We ran PET-OMat (a learned potential that was trained on PBE), at its own relaxed structure and not DFT's on TmAu2 [I4/mmm] and found that its atomic volume is 20.5 Å³/atom. In the lab, it shows a volume of 19.69 Å³/atom (diffraction).